According to r²SCAN+D3(BJ)-ATM, Ti₂ZrBa₃O₉ [Amm2] has a calculated maximum gap around the Fermi energy of 3.073 eV and a calculated gap between the highest occupied and lowest unoccupied levels of 3.073 eV.

At the HSE level, Ag_Cd (site 1 of 3) in ZnCd₃Mg₂S₆ [P3m1] (1 in 12) shows a calculated maximum gap around the Fermi energy of 2.538 eV and a calculated gap between the highest occupied and lowest unoccupied levels of 0.000 eV.

According to PBEsol+D3(BJ), Al_Zn in Zn₂MgO₃ [I4/mmm] (25% Al) has a calculated maximum gap around the Fermi energy of 0.819 eV and a calculated gap between the highest occupied and lowest unoccupied levels of 0.000 eV. Experimentally, Zn2MgO3 (alloy, P63mc) has a band gap of 3.99 eV (film, optical transmission).

At the HSE level, YSc7N8 [Fm-3m] shows a calculated maximum gap around the Fermi energy of 0.908 eV and a calculated gap between the highest occupied and lowest unoccupied levels of 0.908 eV.